## m-LaNbO$_{4}$
DFT-HSE06 results
remark: doubtful: this method may have relaxed the cell to another structure than the given one
computed width of the largest electronic gap close to E$_{F}$: 5.700 eV
computed energy gap between occupied and unoccupied states: 5.700 eV
expt.: optical gap = 4.35 eV (from a fit that allows for excitons, at an unstated temperature, by diffuse reflectance, on a powder)

## Mg$_{4}$ScRh$_{5}$ (P4/mmm), (1 1 0) face, film thickness 4.4 Å
rMS-RPBEl results
density of states within about 0.2 eV of the Fermi energy: 1.083 states/eV per atom

## V2CrS6 (P-1), Mo substituting for Cr, 1 in 4
rVV10 results
energy of substitution: -0.36 eV

## PtCoO$_{2}$ delafossite, Te$_\text{Co}$ defect, 1-in-7 replacement
DFT-HSE06 results
remark: doubtful: the average over energy may be far from the value at the Fermi level itself, and can even change the other way
density of states within about 0.4 eV of the Fermi energy: 0.246 states/eV per atom

## hcp Hf, (0001) face, film thickness 15.0 Å
rSCAN results
computed bandgap energy: 0.00 eV
expt.: bulk Hf (hcp, P63/mmc): band gap = 0 eV (a metal, no gap)

## Ir$_{5}$CuAl$_{4}$ (P4/mmm)
SevenNet-0 (machine-learned potential) results
formation energy: -0.73 eV per atom

## AuSb (R-3m), (11-20) face, film thickness 4.1 Å
DFT-HSE06 results
computed bandgap energy: 0.00 eV

## RuCoCu$_{2}$Al$_{6}$ (P3m1), neutral H$_\text{i}$ defect, periodic cell with 30 atoms
DFT (LDA) results
density of states within about 0.4 eV of the Fermi energy: 0.333 states/eV per atom

## MgBeHg$_{8}$S$_{4}$Se$_{6}$ (C2)
SevenNet-0 (machine-learned potential) results
formation energy: -0.32 eV per atom

## Na$_{2}$Li$_{2}$RuO$_{4}$ (C2/m), Zn$_\text{Li}$ defect, 1-in-6 replacement
r2SCANh results
remark: not the ground state
computed energy gap between occupied and unoccupied states: 0.387 eV
net magnetic moment of the simulation cell (spin only): 5 μB
maximum site-projected spin moment: 1.178 μB

## t-ZrO$_{2}$
DFT-HSE06 results
computed width of the largest electronic gap close to E$_{F}$: 5.711 eV
computed energy gap between occupied and unoccupied states: 5.711 eV
expt.: band gap = 5.8 eV (tetragonal)

## SrPd$_{2}$As$_{2}$P$_{2}$ (Immm)
DFT-r2SCAN results
Debye temperature Θ$_{D}$ from the average sound velocity: 251.7 K